First-principles data

At the DFT-PBEsol level, PtTe (space group P63/mmc) shows a V/N of 21.4 Å3/atom. As measured, it has a volume of 19.93 Å³/atom (diffraction).

At the DFT-PBEsol level, the (100) monoclinic ZrHf4C2N3 surface (space group #12) (4.7 Å film) shows a mean density of states in a window of roughly ±0.2 eV centred on E_F of 0.515 states/eV per atom.

According to DFT-PBEsol, monoclinic RuCoP2 (space group #11) has a mean density of states in a window of roughly ±0.2 eV centred on E_F of 0.410 states/eV per atom, a G_Hill of 105.2 GPa, a VRH-averaged elastic modulus E of 273.2 GPa, a ν_VRH of 0.298, a longitudinal wave velocity of the polycrystalline aggregate of 6.991 km/s and an aggregate shear-wave velocity V_S of 3.747 km/s.

According to r2SCAN+D3(BJ)-ATM, triclinic BGe5N8 (space group #1) (far pair) (remark: doubtful: the moment doesn't fit the electron count, so bands are partly filled on this k-mesh) has a total spin magnetic moment of the cell of 1.5 μB and a maximum site-projected spin moment of 0.472 μB.